NaSrGe2O6 [Fm-3m] by r2SCAN+rVV10 (remark: the magnetic order is undecided) => maximum local magnetic moment 0.16 Bohr magnetons, net magnetization 0.11 T, magnitude of the spin polarisation P at the Fermi energy 92 %, E(lowest non-FM order) − E(FM) 3 meV per magnetic atom
Ba9La2Ti12O36 [P3m1] by r²SCAN => mean atomic volume 13 Å3/atom
TaNbVIr3Ge3 [Imm2] by Meep, on r2SCAN with the gap of HSE06 => extinction ratio of the wire-grid polariser at a wavelength of 365 nm 53.4 dB, optical transmission through the wire-grid polarizer (WGP) at 365 nm 59 %
GaGe2Si4As [R3m] by r²SCAN => Young modulus 146 GPa
Zr3OS5 [Cm] by r2SCAN+rVV10 => E_f -2.1 eV per atom
PtGe2 [Fm-3m] by r²SCAN => mean atomic volume 18 Å3/atom [experiment: PtGe2 (Pnnm): volume = 17.39 Å³/atom (diffraction)]
Na11AgAl4F24(02-21) surface [R3] by r²SCAN (remark: perhaps lowered by a distortion) => surface energy σ 0.5 J/m2
HfZrN2 [P63/mmc] by r²SCAN => density 10.41 g/cm³, ΔE vs. competing phases -34 meV atom⁻¹, cohesive energy 7.40 eV per atom, DOS at the Fermi level 0.06 per eV per atom